DFT results

## orthorhombic tantalum nickel telluride TaNi2Te2 (Pnma)
r2SCAN+rVV10 results
volume: 19.8 Å³ per atom
expt.: volume 19.68 Å³/atom (diffraction)

## tetragonal calcium lanthanum samarium oxide Ca11La3Sm2O14 (P4mm)
r2SCAN0 results
volume: 15.7 Å³ per atom

## cubic LiBeGe14Bi (F-43m)
DFT (r2SCAN) results
volume: 22.2 Å³ per atom

## tetragonal chromium niobium oxide CrNb2O6 (P4_2/mnm)
r2SCANh results
volume: 11.1 Å³ per atom

## monoclinic V-Mn-Zn compound V5Mn2Zn3 (C2/m), ISPIN = 1
DFT (r2SCAN) results
volume: 12.7 Å³ per atom

## monoclinic barium samarium magnesium nitride Ba2SmMgN3 (Cm)
DFT (r2SCAN) results
volume: 20.2 Å³ per atom

## BiGeS4 (P-1)
r2SCAN+rVV10 results
volume: 27.4 Å³ per atom

## rhombohedral neodymium titanium antimonide NdTi5Sb (R3m), ISPIN = 1
DFT (r2SCAN) results
volume: 21.3 Å³ per atom